First-principles data

A15 SnV3 [No. 223] by r²SCAN -> cell volume per atom 15 Å³ per atom [measured: volume 15.44 Å³/atom (diffraction)]
Co8B3C [No. 89] by SevenNet-l3i5 (machine-learned potential) -> cell volume per atom 9 Å³ per atom
AuSi [Immm] by MACE-MPA-0 (machine-learned potential) -> cell volume per atom 19 Å³ per atom
delafossite CuGaO2 [R-3m], -0.5% biaxial strain in the (10-10) plane by r²SCAN -> cell volume per atom 11 Å³ per atom [measured: unstrained CuGaO2 (R-3m): volume 11.32 Å³/atom (diffraction)]
Ga5In2N4As3 [No. 8] by r²SCAN -> cell volume per atom 17 Å³ per atom
PtCoCa2N [No. 123] by mBEEF -> cell volume per atom 18 Å³ per atom
Ba2IrPdO6 [Fm-3m] by r²SCAN (remark: not the ground state) -> cell volume per atom 14 Å³ per atom
InAlZnY3 [No. 139] by r²SCAN+SOC -> cell volume per atom 24 Å³ per atom
HgPbF6 [R-3] by r²SCAN -> cell volume per atom 16 Å³ per atom
Al3SiCN3 [No. 6] by GGA-PBEsol -> cell volume per atom 10 Å³ per atom
VRh [Cmmm], -0.8% uniaxial strain along [001] by GGA-PBEsol -> cell volume per atom 13 Å³ per atom [measured: unstrained VRh (P4/mmm): volume 13.58 Å³/atom (diffraction)]
K2HgSe [Fm-3m] by r²SCAN -> cell volume per atom 31 Å³ per atom
TlMnTi2 [No. 123] by HSE (remark: doubtful: it relaxed to a cell whose proportions differ from the given one's by over 8%) -> cell volume per atom 16 Å³ per atom
PbBeS2 [No. 26] by PET-MAD-S 1.6 (machine-learned potential) -> cell volume per atom 23 Å³ per atom
fluorite-type tin(IV) oxide [No. 225] by MACE-MPA-0 (machine-learned potential) -> cell volume per atom 11 Å³ per atom [measured: SnO2 (P42/mnm): volume 11.91 Å³/atom (diffraction)]
GaIn5P5As [No. 156], +1% biaxial strain in the (11-20) plane by GGA-PBEsol -> cell volume per atom 25 Å³ per atom